Calculations on tetragonal HfO2 (+1% biaxial strain parallel to (110)) with CHGNet 0.3.0+D3(BJ) (machine-learned potential) (remark: without LO-TO splitting) yield a highest-frequency Γ mode without LO–TO splitting of 652 cm^-1. Experiment gives unstrained HfO2 (P21/c) a highest zone-centre phonon of 773 cm⁻¹ (Raman scattering).
With r2SCAN meta-GGA, we obtain for BaSrZrTiO6 [P4/nmm] an average volume per atom of 13.4 Å^3/atom.
Calculations on alpha-quartz SiO2 [No. 154] with GGA-PBEsol yield a lowest optical-branch frequency at the BZ center (negative for an imaginary mode) of 121.4 cm^-1, an orientationally averaged electronic relative permittivity εr,∞ of 2.481, a zero-frequency electronic refractive index (directional average) of 1.575 and an optical birefringence (extraordinary minus ordinary) of 0.009. Experiment gives it an electronic permittivity of 2.4 (α-quartz), a refractive index of 1.55 (quartz, visible range) and a size of the birefringence of 0.009 (quartz (amethyst), single crystal).
With LAK, we obtain for ZrPt2CoSi4 [No. 6] an average volume per atom of 15.2 Å^3/atom.
Calculations on ordered CsCl0.5Br0.5 [No. 99] with GGA-PBE (remark: without LO-TO splitting) yield a highest-frequency Γ mode without LO–TO splitting of 135 cm^-1.
Calculations on Mg2Cd3Zn3O8 [P3m1] (+2.4% biaxial strain in the (11-20) plane) with GGA-PBEsol yield an average volume per atom of 13.7 Å^3/atom.
Calculations on BaCo2AsPO8 [No. 146] (-1% biaxial strain parallel to (0001)) with GGA-PBE yield a largest atomic spin magnetic moment of 2.583 Bohr magnetons, a strain energy per atom of 1.429 meV per atom and a direction-averaged in-plane stress σip (positive for tension) of -1.685 GPa.
Calculations on NiCoAl2 [No. 160] with EAM (force field) (remark: doubtful: it relaxed to a cell whose proportions differ from the given one's by over 8%) yield an average volume per atom of 13.7 Å^3/atom.
Calculations on ordered In0.5Ga0.5As [No. 8] with DFT-LDA yield an average volume per atom of 24.8 Å^3/atom.
Calculations on Al2Cu [No. 140] (under 9 GPa pressure) with rev-vdW-DF2 yield a D(E) averaged from about 0.2 eV below to about 0.2 eV above EF of 0.318 states/eV per atom.
Calculations on Ba3ZrRu2O9 [No. 164] with r2SCAN meta-GGA yield a ΔEf of -2.57 eV/atom.
With GGA-PBE, we obtain for NbGe2 [Cmcm] a ΔEf of -0.19 eV/atom. As measured, NbGe2 (P6222) has a formation enthalpy of -20.8 kcal/mol (298 K).